compound	space group	method	result	experimental value
rhombohedral N$_8$Si$_3$Zr$_3$	No. 146	PET-OMAD-S (machine-learned potential)	VRH shear modulus G 76.50 GPa; aggregate Young's modulus Y (VRH) 197.9 GPa; C$_{11}$ 259.2 GPa; C$_{12}$ 112.8 GPa; C$_{13}$ 91.54 GPa; C$_{33}$ 333.8 GPa	-
monoclinic Ga$_2$SeTe	No. 8	PET-OMat-S+D3(BJ) (machine-learned potential)	VRH shear modulus G 15.93 GPa; aggregate Young's modulus Y (VRH) 39.52 GPa; ν (Hill average) 0.241	-
cubic HgTe	No. 216	DFT-LDA	VRH shear modulus G 14.54 GPa; aggregate Young's modulus Y (VRH) 39.49 GPa; C$_{11}$ 57.27 GPa; C$_{12}$ 41.09 GPa; C$_{44}$ 21.51 GPa; ν (Hill average) 0.358	shear modulus 14.7 GPa, Young's modulus 39.4 GPa (290 K, Hill average from single-crystal stiffnesses), C11 54.8 GPa (zincblende, 290 K), C12 36.6 GPa (zinc blende, 300 K), C44 21.1 GPa (zinc blende, 300 K), Poisson's ratio 0.35 (290 K, Hill average from single-crystal stiffnesses)
orthorhombic FeNiSi$_2$	No. 31	DFT (PBEsol)	VRH shear modulus G 122.0 GPa; aggregate Young's modulus Y (VRH) 305.7 GPa; ν (Hill average) 0.253; speed of sound (longitudinal, polycrystalline) 7.731 km s⁻¹; transverse acoustic velocity v$_T$ in polycrystalline form 4.448 km s⁻¹; θ$_D$^el 651.7 K	-